{"formula": "Y2NiRuGa4", "sg": "Amm2", "xc": "r²SCAN", "plasma frequency [eV]": 3.53, "rms Fermi velocity [×10⁵ m/s]": 3.46, "resistivity times mean free path [×10⁻¹⁶ Ω m²]": 15.0, "lowest plasma frequency [eV]": 2.42, "highest plasma frequency [eV]": 4.50, "resistivity times mean free path along best axis [×10⁻¹⁶ Ω m²]": 10.1}
{"formula": "BaNi2Ga3", "sg": "Cmcm", "xc": "r²SCAN", "field gradient Vzz (Ba) [×10²¹ V/m²]": -14.3, "field gradient's asymmetry (Ba)": 0.40, "quadrupole coupling size (Ba) [MHz]": 81.7, "highest NQR line (Ba) [MHz]": 41.9, "field gradient Vzz (Ni) [×10²¹ V/m²]": 1.45, "field gradient's asymmetry (Ni)": 0.56}
{"formula": "CuSc2NpO8", "sg": "C2/m", "xc": "r²SCAN", "remark": "Its Cu is formally divalent, but has no moment here. Opposed spins weren't tried, and may lie lower and have a far wider gap, so this state and its values may be false", "electron mass (along b) [m_e]": 0.48, "electron mass (at 11° from the normal to the ab plane) [m_e]": 1.6, "electron mass (at 11° from a) [m_e]": 4.1}
{"formula": "NiMnVS4", "sg": "Imma", "xc": "r²SCAN", "field gradient Vzz (Ni) [×10²¹ V/m²]": 0.60, "field gradient's asymmetry (Ni)": 0.08, "quadrupole coupling size (Ni) [MHz]": 2.37, "highest NQR line (Ni) [MHz]": 1.18, "field gradient Vzz (Mn) [×10²¹ V/m²]": 0.95, "field gradient's asymmetry (Mn)": 0.34}
{"formula": "P4S3I2", "sg": "I-42d", "experiment": "P4S3I2 (P-1): volume 29.18 Å³/atom (diffraction)", "xc": "r²SCAN+rVV10", "volume [Å³/atom]": 29}
{"formula": "HfRhPdCu", "sg": "F-43m", "xc": "r²SCAN", "interband ε2 (0.5 eV)": 55, "interband ε2 (0.75 eV)": 34, "interband ε2 (1 eV)": 32, "interband ε2 (1.25 eV)": 29, "interband ε2 (1.5 eV)": 22, "interband ε2 (2 eV)": 16}
{"formula": "BaYAuTe2Se", "sg": "Cmcm", "xc": "HSE", "theoretical band gap [eV]": 1.3}
{"formula": "YBi2Cu2O4Se2", "sg": "I4/mmm", "xc": "r²SCAN", "field gradient Vzz (Cu) [×10²¹ V/m²]": 2.14, "field gradient's asymmetry (Cu)": 0.00, "quadrupole coupling size (Cu) [MHz]": 11.4, "highest NQR line (Cu) [MHz]": 5.69, "field gradient Vzz (O) [×10²¹ V/m²]": 6.44, "field gradient's asymmetry (O)": 0.96}